{"compound": "Ag2S", "space_group": "Pn-3m", "method": "r2SCAN meta-GGA", "volume [Å³/atom]": 26.0, "measured": "Ag2S (P21/c): volume = 17.97 Å³/atom (diffraction)"}
{"compound": "cubic MgNb₃", "space_group": "Pm3̄n, cubic", "system": "under biaxial strain of +2% in the (001) plane", "method": "DFT (PBEsol)", "volume [Å³/atom]": 18.1}
{"compound": "InPS4", "space_group": "I-4", "system": "-2% biaxial strain in the (001) plane", "method": "SevenNet-0 (machine-learned potential)", "volume [Å³/atom]": 25.3, "measured": "unstrained InPS4 (I-4): volume = 23.87 Å³/atom (diffraction)"}
{"compound": "hexagonal La₂O₃", "space_group": "P3̄m1, trigonal", "system": "under biaxial strain of -2.4% in the (0001) plane", "method": "PBE+D3(BJ)", "volume [Å³/atom]": 15.9, "measured": "unstrained La2O3 (Ia-3): volume = 18.62 Å³/atom (diffraction)"}
{"compound": "monoclinic PbGa₂O₄", "space_group": "Cc, monoclinic", "system": "under biaxial strain of -0.75% in the (001) plane", "method": "DFT-LDA", "volume [Å³/atom]": 14.5, "measured": "unstrained PbGa2O4 (P1): volume = 15.07 Å³/atom (diffraction)"}
{"compound": "SnPtS4", "space_group": "P-3m1", "method": "rev-vdW-DF2", "volume [Å³/atom]": 20.9}
{"compound": "rhombohedral In₈N₇As", "space_group": "R3, rhombohedral", "method": "PET-OMat-S (machine-learned potential)", "volume [Å³/atom]": 16.2}
{"compound": "trigonal LuYO₃", "space_group": "P3m1, trigonal", "method": "DFT (PBE)", "volume [Å³/atom]": 13.4}
{"compound": "Co3NiSi8", "space_group": "C2/m", "system": "-2.4% uniaxial strain along [001]", "method": "DFT (PBEsol)", "volume [Å³/atom]": 12.4}
{"compound": "orthorhombic ThTe₂", "space_group": "Pnma, orthorhombic", "method": "r2SCAN meta-GGA", "volume [Å³/atom]": 32.0}
{"compound": "orthorhombic PdNiGe₂", "space_group": "Pmn2₁, orthorhombic", "system": "under biaxial strain of -0.75% in the (001) plane", "method": "PET-OMat-S (machine-learned potential)", "volume [Å³/atom]": 15.1}
{"compound": "hexagonal SrTl₂", "space_group": "P6₃/mmc, hexagonal", "method": "MACE-MPA-0 (machine-learned potential)", "volume [Å³/atom]": 32.2, "measured": "volume = 30.53 Å³/atom (diffraction)"}